DFT results

Formula, Space group, Case, measured, Method, Remark, Bulk modulus [GPa]
Al2 Ta1 Ti1, No. 123, -, -, PET-OMAD-S (machine-learned potential), -, 128
Cr, Im-3m, -, "bulk modulus = 162 GPa (bcc, 298 K, from elastic constants)", DFT-r2SCAN, -, 279
Al1 Ni1 Pt1, No. 156, -, -, PET-OMat-S (machine-learned potential), -, 172
GaAlNAs, Pmm2, -, -, DFT-PBE, -, 99
Co3 Fe4 Pt1, No. 123, -, -, EAM (force field), doubtful: it relaxed to a cell whose proportions differ from the given one's by over 8%, 218
Al2 Hf1 O6 Sn1, No. 123, -, -, MACE-MPA-0 (machine-learned potential), -, 192
Pt, Fm-3m, -, "bulk modulus = 280 GPa (polycrystal, annealed, commercial purity)", DFT-PBEsol, -, 285
carbon, No. 227, -, "bulk modulus = 442 GPa (diamond, ultrasonic measurement)", CHGNet 0.3.0 (machine-learned potential), -, 318
body-centered cubic metallic lithium, -, body-centred cubic before optimization, bulk modulus = 11.1 GPa (293 K), PBE+D3(BJ), -, 16
Mg1 Sb4 Si2 Zn1, No. 82, -, -, MACE-MPA-0 (machine-learned potential), -, 47
Pd1 Si1 V1, No. 189, -, -, PET-OMat-S (machine-learned potential), not the ground state, 157
C2 Si1 Ti1, No. 156, -, -, MACE-MPA-0 (machine-learned potential), -, 166
LiBaH3, Pm-3m, -, -, DFT-PBE, -, 38
In1 N4 Sc1 Y2, No. 160, -, -, MACE-MPA-0+D3(BJ) (machine-learned potential), -, 173
Ga1 In1 K2 Se4, No. 121, -, -, DFT-PBEsol, -, 25
Cu1 Na1 S1, No. 129, in the NaCuSe lattice, -, DFT (LDA), -, 25